| compound | space group | functional | result | experiment |
|---|---|---|---|---|
| In2SiF6 | Fm-3m, no. 225 | PBE0 | high-frequency relative permittivity 2.60; frequency of the softest optical mode at the Brillouin-zone center 24 cm^-1; maximum phonon frequency ω_max at Γ (with NAC) 765 cm^-1 | - |
| double perovskite La2ZnTiO6 | - | r2SCAN | high-frequency relative permittivity 5.13; frequency of the softest optical mode at the Brillouin-zone center 83 cm^-1; maximum phonon frequency ω_max at Γ (with NAC) 700 cm^-1 | - |
| GeSi3O8 | P3221, no. 154 | HSE06 | high-frequency relative permittivity 2.40; frequency of the softest optical mode at the Brillouin-zone center 61 cm^-1; maximum phonon frequency ω_max at Γ (with NAC) 1215 cm^-1 | - |
| Pb4Hf3TeO13 | R3m | r2SCAN | high-frequency relative permittivity 5.17; frequency of the softest optical mode at the Brillouin-zone center -48 cm^-1; maximum phonon frequency ω_max at Γ (with NAC) 806 cm^-1 | - |
| orthorhombic CaZrO3 | Pnma, no. 62 | r²SCAN0 | high-frequency relative permittivity 3.82; frequency of the softest optical mode at the Brillouin-zone center 96 cm^-1; maximum phonon frequency ω_max at Γ (with NAC) 798 cm^-1 | - |
| Co3Ga4(PO4)6 | P-1, no. 2 | HSE06, on the structure from r²SCAN+U | high-frequency relative permittivity 3.00 | - |
| SrCa3O4 | Pm-3m, no. 221 | r2SCAN | high-frequency relative permittivity 3.53; frequency of the softest optical mode at the Brillouin-zone center 153 cm^-1; maximum phonon frequency ω_max at Γ (with NAC) 545 cm^-1 | - |
| hexagonal Bi2Ge2Te5 | P-3m1, no. 164 | r2SCAN | high-frequency relative permittivity 34.72 | - |
| La3GaO6 | Cmc21, no. 36 | r2SCAN | high-frequency relative permittivity 4.03; frequency of the softest optical mode at the Brillouin-zone center 65 cm^-1; maximum phonon frequency ω_max at Γ (with NAC) 641 cm^-1 | - |
| Ag2Ti4O9 | C2/m, no. 12 | r2SCAN | high-frequency relative permittivity 5.36; frequency of the softest optical mode at the Brillouin-zone center 37 cm^-1; maximum phonon frequency ω_max at Γ (with NAC) 1001 cm^-1; mean polar phonon frequency 174 cm^-1 | - |
| Y2SiO5 | C2/c, no. 15 | HSE06 | high-frequency relative permittivity 3.03; frequency of the softest optical mode at the Brillouin-zone center 89 cm^-1; maximum phonon frequency ω_max at Γ (with NAC) 1037 cm^-1 | - |
| antiperovskite Mg3AsN | - | r2SCAN | high-frequency relative permittivity 8.59; frequency of the softest optical mode at the Brillouin-zone center 141 cm^-1; maximum phonon frequency ω_max at Γ (with NAC) 629 cm^-1 | - |
| La3Ga5SnO14 | P321 | PBEsol | high-frequency relative permittivity 4.16; frequency of the softest optical mode at the Brillouin-zone center -32 cm^-1; maximum phonon frequency ω_max at Γ (with NAC) 728 cm^-1 | - |
| cubic LaAlO3 | - | HSE06 | high-frequency relative permittivity 4.22; frequency of the softest optical mode at the Brillouin-zone center 148 cm^-1; maximum phonon frequency ω_max at Γ (with NAC) 756 cm^-1 | LaAlO3 (perovskite, R-3c): electronic permittivity 4.51 (single crystal, FTIR reflectivity with factorized TO-LO fit) |
| LuBi3O6 | R-3 | HSE06 | high-frequency relative permittivity 4.67; frequency of the softest optical mode at the Brillouin-zone center 38 cm^-1; maximum phonon frequency ω_max at Γ (with NAC) 644 cm^-1 | - |
| clinoenstatite (MgSiO3) | P21/c | r2SCAN | high-frequency relative permittivity 2.74; frequency of the softest optical mode at the Brillouin-zone center 122 cm^-1; maximum phonon frequency ω_max at Γ (with NAC) 1155 cm^-1 | MgSiO3 (Pbca): electronic permittivity 2.76 (along a, 60 K, polarised infrared reflectance) |